rhombohedral Bi in R-3m, Rh substituting for Bi, 1 in 32 by OFR2 (remark: doubtful) -> density of states within about 0.4 eV of the Fermi energy 0.285 states/eV per atom
monoclinic Hg6ZnSe3Te4 in Cm by r2SCAN -> length of lattice vector a 7.760 Å, b lattice parameter 4.480 Å, lattice parameter c 25.84 Å
tetragonal zirconium titanium germanide (ZrTiGe) in I4/mmm by PBEsol -> density of states within about 0.4 eV of the Fermi energy 0.919 states/eV per atom
orthorhombic Sr-Ir-Ag-Ga compound Sr2Ir3AgGa4 in C222, Ga-site Hg (site 3 of 3), 1-in-12 replacement by SOGGA (remark: doubtful: it includes the strain energy of another functional's geometry) -> substitution energy E_sub 1.13 eV
cubic manganese iron silicide (MnFe2Si) in Fm-3m by AM05 -> density of states within about 0.4 eV of the Fermi energy 0.852 states/eV per atom, maximum site-projected spin moment 2.321 μ_B
orthorhombic Ni3V2O8 (nickel orthovanadate) in Cmce by HSE06 -> calculated largest gap near EF 3.453 eV, calculated electronic gap between occupied and empty levels 3.453 eV, maximum site-projected spin moment 1.702 μ_B [lab value: band gap 2.29 eV (Kagome staircase, single crystal, 300 K, optical absorption), ordered moment 2.28 μB (single crystal, for Ni, 0.1 K, single-crystal neutron diffraction)]
monoclinic scandium indium sulfide (ScIn3S6) in P21/m, (0 1 0) surface plane, 3.8 Å thin film by HISS (remark: doubtful: it includes the strain energy of another functional's geometry) -> surface energy σ 0.17 J m-2
orthorhombic iron nickel tin oxide (FeNiSnO4) in Imma by r2SCAN -> length of lattice vector a 5.973 Å, b lattice parameter 6.266 Å, lattice parameter c 8.597 Å
triclinic tantalum manganese selenide (Ta2MnSe4) in P-1, Mn-site W, 1-in-4 replacement by PBEsol -> length of lattice vector a 3.392 Å, b lattice parameter 6.280 Å, lattice parameter c 7.073 Å, average bond length at the dopant site (6 nearest neighbors) 2.575 Å, volumetric strain based on volume per atom -0.970 %
monoclinic Au-In-Sn compound Au6In2Sn in C2/m by PBEsol -> density of states within about 0.4 eV of the Fermi energy 0.345 states/eV per atom
tetragonal strontium nickel silicide (SrNi2Si2) in I4/mmm, (1 0 1) surface plane, 11.2 Å thin film by PBEsol -> surface energy σ 1.35 J m-2
tetragonal Ba-Zn-Al compound Ba2ZnAl7 in P-4m2, Ba-site Sr, 1-in-8 replacement by PBEsol -> substitution energy E_sub 0.10 eV
orthorhombic Ba4Pt8AsP3 in C222 by PBEsol -> formation energy from the elements -0.84 eV per atom
RuIn2 in P4/mmm, Ag substituting for In, 1 in 16 by r2SCAN+SOC -> density of states within about 0.4 eV of the Fermi energy 0.464 states/eV per atom
hexagonal Na-Li-Au compound Na2LiAu3 in P63/mmc, Na-site K, 1-in-12 replacement by r2SCAN -> length of lattice vector a 5.574 Å, lattice parameter c 8.709 Å, average bond length at the dopant site (16 nearest neighbors) 3.310 Å, volumetric strain based on volume per atom 1.538 %
YAlCO in P63mc, (11-20) surface, 5.1 Å film by r2SCAN -> E_vac − E_VBM 3.48 eV
Ba2Au3 in R-3m by PBEsol -> formation energy from the elements -0.65 eV per atom
trigonal rubidium scandium mercury bromide (RbScHgBr6) in P312 by LDA -> calculated largest gap near EF 2.134 eV, calculated electronic gap between occupied and empty levels 2.134 eV
orthorhombic Pt-Pd-Sn compound PtPd8Sn2 in Immm by r2SCAN-L -> density of states within about 0.4 eV of the Fermi energy 0.583 states/eV per atom
potassium cobalt chloride (KCoCl3), slab model of the (10-10) surface, thickness t ≈ 12 Å (ordered-cell indices), Na substitution at the outermost K sites by HSE06 -> maximum site-projected spin moment 2.666 μ_B
trigonal Ni-Co-Pd-Pt compound Ni4Co8Pd3Pt in P3m1 by HSE06 -> density of states within about 0.4 eV of the Fermi energy 0.297 states/eV per atom, degree of spin polarisation around EF -13.75 %, maximum site-projected spin moment 2.301 μ_B
In-Ga-Bi compound InGaBi2, slab model of the (110) surface, thickness t ≈ 13 Å (ordered-cell indices), As substitution at the outermost Bi sites by PBEsol (remark: doubtful) -> density of states within about 0.2 eV of the Fermi energy 0.422 states/eV per atom
trigonal rubidium lithium chromium iodide (Rb2LiCrI6) in P-3m1, (10-10) surface plane, 6.8 Å thin film by r2SCAN+rVV10 -> E_vac − E_VBM 5.56 eV
SrCaZn2Cl8 in I-4 by MS0 -> formation energy from the elements -1.90 eV per atom
tetragonal Ni-Cu-Al compound Ni5CuAl4 in P4/mmm, (1 0 1) surface plane, 11.3 Å thin film by r2SCAN -> average nearest-neighbor distance 2.418 Å, film thickness (nucleus to nucleus) 10.50 Å, shortest interatomic distance d_min 2.318 Å
beta-CuCNS in P63mc, Cu-site W, 1-in-8 replacement by M06-2X (remark: doubtful) -> calculated largest gap near EF 3.404 eV [lab value: undoped CuCNS (P63mc): band gap 3.6 eV]
orthorhombic La-Y-In compound LaY3In2 in Pmc21, (1 1 0) surface plane, 9.3 Å thin film by r2SCAN (remark: doubtful: it includes the strain energy of another functional's geometry) -> surface energy σ 1.05 J m-2
orthorhombic manganese hafnium tungsten oxide (Mn2HfWO8) in Cmmm, (0 1 0) surface plane, 10.5 Å thin film by r2SCAN+rVV10 (remark: not the ground state) -> E_vac − E_CBM 5.63 eV
yttrium monoaluminate perovskite, (0 0 1) surface plane, 7.7 Å thin film by HSE12 -> E_vac − E_CBM 2.16 eV
geikielite (magnesium metatitanate) in R-3, (10-11) surface plane, 16.7 Å thin film by HSE06 -> average nearest-neighbor distance 1.873 Å, film thickness (nucleus to nucleus) 16.06 Å, shortest interatomic distance d_min 1.728 Å
tetragonal calcium copper arsenide (CaCuAs) in I41md, (1 1 0) surface plane, 4.3 Å thin film by HSEsol+SOC (remark: doubtful: this k-mesh is coarse for a metal) -> E_vac − E_CBM 3.71 eV
monoclinic SnGeSi14 in Cm, neutral Cu interstitial, simulation box of 48 atoms by GFN1-xTB (tight binding) -> calculated electronic gap between occupied and empty levels 0.000 eV